rock salt TiN, at 12 GPa by r²SCAN+rVV10 => volume 9.1 Å³/atom [experiment: TiN (Fm-3m) at ambient pressure: volume = 9.49 Å³/atom (diffraction)]
intermetallic CoFePt2Ni4 (Pmmm, no. 47), +1.6% biaxial strain in the (001) plane by EAM (force field) => volume 11.7 Å³/atom
sodium bismuth oxide (NaBiO2) (R-3m, no. 166) by PBE => volume 15.6 Å³/atom [experiment: NaBiO2 (C2/c): volume = 15.60 Å³/atom (diffraction)]
GeSi9C2 (Pm) by PBEsol => volume 16.3 Å³/atom
PdNiAs (P-62m), +2.4% uniaxial strain along [11-20] by optB88-vdW => volume 14.5 Å³/atom
BaHfZn2 (P4/mmm) by SevenNet-l3i5 (machine-learned potential) (remark: doubtful: it relaxed to a cell whose proportions differ from the given one's by over 8%) => volume 24.6 Å³/atom
CsCl-type RuSi (Pm-3m), -1.5% biaxial strain in the (110) plane by r2SCAN => volume 12.2 Å³/atom
silver fluoride (AgF) (Pm-3m, no. 221), +2% biaxial strain in the (001) plane by LDA => volume 12.6 Å³/atom [experiment: unstrained AgF (Fm-3m): volume = 14.89 Å³/atom (diffraction)]